{"formula": "Ag2 Ta1", "sg": "I4/mmm, No. 139", "case": "P = 9 GPa", "xc": "DFT-PBEsol", "computed band gap [eV]": 0.00}
{"formula": "O4 Ti1 V1", "sg": "P2_1/c, No. 14", "xc": "DFT (LDA)", "computed band gap [eV]": 0.00}
{"formula": "Mo1 Si2 V1", "sg": "Cmmm, No. 65", "case": "using the TiVSi2 cell parameters", "xc": "DFT-PBEsol", "computed band gap [eV]": 0.00}
{"formula": "argutite (germanium dioxide)", "xc": "HSE06@PBE", "computed band gap [eV]": 2.96, "lab value": "band gap 4.68 eV (rutile, 10 K, optical absorption)"}
{"formula": "rutile vanadium dioxide", "case": "P = 10 GPa", "xc": "DFT-r2SCAN", "computed band gap [eV]": 0.00, "lab value": "VO2 (phase not stated) at ambient pressure: band gap 0.61 eV (semiconducting phase, from analysis of transport data, electrical measurements)"}
{"formula": "ordered Ta0.25Nb0.75O2", "sg": "C2/m, No. 12", "case": "[100] axis strained uniaxially by -1%", "xc": "DFT-PBE", "computed band gap [eV]": 0.00}
{"formula": "Ga1 In2 S3", "sg": "Immm, No. 71", "case": "(001)-plane biaxial strain: +1.5%, cell clamped out of plane", "xc": "DFT-PBEsol", "computed band gap [eV]": 0.00}
{"formula": "Cd5SSe4", "sg": "R3m", "xc": "DFT-HSE06", "computed band gap [eV]": 1.60}
{"formula": "Lu4Ti3O12", "sg": "R-3", "case": "at 16 GPa", "xc": "HSEsol", "computed band gap [eV]": 4.21}
{"formula": "cubic perovskite potassium manganese fluoride", "sg": "Pm-3m, No. 221", "case": "magnetic ordering: ferromagnetic", "xc": "DFT-PBE", "computed band gap [eV]": 1.22}
{"formula": "cubic calcium zirconate", "case": "using the SrZrO3 cell parameters", "xc": "GW (G₀W₀@PBEsol)", "computed band gap [eV]": 4.80}
{"formula": "N2 Ta1 V1", "sg": "P-6m2, No. 187", "case": "P-6m2 configuration, 33% heteroatomic pairs", "xc": "SCAN", "computed band gap [eV]": 0.00}
{"formula": "Mo1 Ni1", "sg": "P4/mmm, No. 123", "case": "using the NiFe cell parameters", "xc": "DFT-PBEsol", "computed band gap [eV]": 0.00}
{"formula": "Cd2 Hg1 Mg2 Te6 Zn1", "sg": "C2, No. 5", "case": "(100)-plane biaxial strain: +1%, cell clamped out of plane", "xc": "DFT (LDA)", "computed band gap [eV]": 0.82}
{"formula": "F10 P1 Sb1", "sg": "P-1, No. 2", "case": "using the BiPF10 cell parameters", "xc": "PBE0@PBE", "computed band gap [eV]": 7.24}
{"formula": "ordered PtS1.4Se0.6", "sg": "P3m1, No. 156", "xc": "rev-vdW-DF2", "remark": "doubtful: the gap is so narrow that the bands may be crossed or inverted", "computed band gap [eV]": 0.06}
{"formula": "Hf1 Nb2 O9 Pb3", "sg": "Cmmm, No. 65", "case": "(001) in-plane biaxial strain of -0.5%", "xc": "DFT-r2SCAN", "computed band gap [eV]": 0.00}
{"formula": "C1 N2 Nb1 V2", "sg": "Pm, No. 6", "xc": "rVV10", "computed band gap [eV]": 0.00}
{"formula": "C1 Ge1 Si2", "sg": "P3m1, No. 156", "xc": "PBEsol+D3", "computed band gap [eV]": 0.00}
{"formula": "Ba2MgIrO6", "sg": "Fm-3m", "case": "at 5 GPa", "xc": "DFT-PBE", "remark": "not the ground state", "computed band gap [eV]": 0.00}
{"formula": "ordered In0.625Ga0.125Al0.25N", "sg": "Cm, No. 8", "case": "(001)-plane biaxial strain: -3.6%, cell clamped out of plane", "xc": "DFT-r2SCAN", "computed band gap [eV]": 1.10}
{"formula": "Ba2 Bi1 O6 Ta1", "sg": "R-3, No. 148", "case": "(0001) in-plane biaxial strain of -2%", "xc": "DFT-HSE06", "computed band gap [eV]": 3.61, "lab value": "Ba2 Bi1 O6 Ta1 (R-3): band gap 3.2 eV (film, 40 nm, optical absorption)"}
{"formula": "Al1 As1 Ga2 P2", "sg": "P3m1, No. 156", "xc": "DFT-PBE", "computed band gap [eV]": 1.09}
{"formula": "Pb2 Se4 Sn1", "sg": "Ama2, No. 40", "xc": "PBE0@PBE", "computed band gap [eV]": 2.60}
{"formula": "Ba1 Cl1 F1", "sg": "P4/nmm, No. 129", "case": "(001) in-plane biaxial strain of +1.5%", "xc": "HSE06@PBE", "computed band gap [eV]": 6.89}
{"formula": "ilmenite sodium bismuthate", "case": "P = 4.5 GPa", "xc": "HSE06@PBE", "computed band gap [eV]": 2.58, "lab value": "NaBiO3 (R-3) at ambient pressure: band gap 2.6 eV"}
{"formula": "TlMnF3 (thallium manganese fluoride)", "sg": "Pm-3m, No. 221", "case": "[001] axis strained uniaxially by +0.75%", "xc": "r2SCANh", "computed band gap [eV]": 3.88}
{"formula": "CaSi2", "sg": "I41/amd", "xc": "DFT-PBE", "computed band gap [eV]": 0.00, "lab value": "band gap 0 eV (α-ThSi2 type, a metal, no gap)"}
{"formula": "Hf1 Pt1 Se4", "sg": "P2/m, No. 10", "case": "(100) in-plane biaxial strain of +1.5%", "xc": "rev-vdW-DF2", "computed band gap [eV]": 0.19}
{"formula": "ordered Mg0.5Zn0.5Te", "sg": "P3m1, No. 156", "case": "(11-20) in-plane biaxial strain of +1.5%", "xc": "DFT-PBEsol", "computed band gap [eV]": 1.14}
{"formula": "SrMgF4", "sg": "Cmc21", "xc": "PBE0@PBE", "computed band gap [eV]": 9.65}
{"formula": "ordered Sn0.25Si0.75O2", "sg": "P3m1, No. 156", "case": "using the GeSi3O8 cell parameters", "xc": "DFT-HSE06", "computed band gap [eV]": 5.64}